Comparing methods with experiment: volume

(N2H5)(BF4) (C2/c)
- calculated, r2SCAN+rVV10: 8.02 Å³/atom
- expt.: 8.66 Å³/atom (200 K, diffraction)

Tl4HfS4 (P-1)
- calculated, r2SCAN+rVV10: 26.17 Å³/atom
- expt.: 26.25 Å³/atom (296 K, diffraction)

Cs2SrP2O7 (C2/c)
- calculated, r2SCAN meta-GGA: 17.38 Å³/atom
- calculated, r2SCAN+rVV10: 17 Å³/atom
- expt.: 17.33 Å³/atom (diffraction)

Eu2SiO3Cl2 (I4/m)
- calculated, r2SCAN meta-GGA: 18.43 Å³/atom
- expt.: 18.63 Å³/atom (diffraction)